Task: estimate the PBE result for LaCoSb (P63/mmc).
Answer: cell parameter a 4.402 Å and lattice constant c 17.10 Å

Q: What does HSE06@PBE give for GaTaO4 (P3121)?
A: The calculated bandgap is 6.43 eV.
In experiments on GaTaO4 (P2/c), the band gap is 4.61 eV (powder, diffuse reflectance).

Q: What does r²SCAN give for zinc-blende GaP (F-43m) (on the lattice of AlP)?
A: The m_h* (harmonic average over directions) is 0.223 m_0.
When unstrained GaP (F-43m) is measured, the hole mass is 0.67 m_e (300 K).

Q: What does PBEsol give for monoclinic SrZrNi4P4 (C2/m)?
A: The volume is 13.7 Å³/atom.

Q: What does TPSS give for tetragonal Mg5Cd3S8 (P-4) (remark: doubtful: it includes the strain energy of another functional's geometry)?
A: The ΔH_f is -1.16 eV/atom.

Task: estimate the PBEsol result for cubic aurous bromide (F-43m).
Answer: volume 28.8 Å³/atom
Experimentally, AuBr (I41/amd) has a volume of 27.85 Å³/atom (diffraction).

Q: What does WC give for Cr3Hf2ZrN6 (Amm2) (at 8 GPa)?
A: The magnetization M is 0.64 Bohr magnetons per atom.

Task: estimate the LDA result for rhombohedral Fe2CO (R-3m) (without spin polarization).
Answer: volume 8.1 Å³/atom

Q: What does LDA give for cementite-type tricobalt carbide (under uniaxial strain of -3.6% in the [100] direction, other dimensions fixed)?
A: The average DOS within approximately ±0.4 eV of the Fermi level is 1.028 states/eV per atom, the spin polarization ratio near the Fermi energy is -50.40 % and the maximum atom-resolved spin moment is 1.034 Bohr magnetons.

Task: estimate the PET-OMat-S (machine-learned potential) result for β-niobium subnitride.
Answer: ΔH_f -0.88 eV/atom
Measurements on it find a formation enthalpy of -255.6 kJ/mol, or -0.8832 eV/atom (298.15 K, combustion bomb calorimetry).

Q: What does SevenNet-0+D3(BJ) (machine-learned potential) give for monoclinic Sr2ScTaO6 (C2/m)?
A: The G_H is 46.93 GPa, the VRH Young's modulus is 127.7 GPa, the Poisson's ratio (Hill) is 0.360, the longitudinal sound velocity v_l (polycrystalline) is 5.855 km/s, the transverse sound velocity v_t of the polycrystalline aggregate is 2.739 km/s and the Debye temperature (elastic) is 388.5 K.

Task: estimate the optB88-vdW result for a two-dimensional structure of SnWS4.
Answer: average DOS within approximately ±0.2 eV of the Fermi level 0.277 states/eV per atom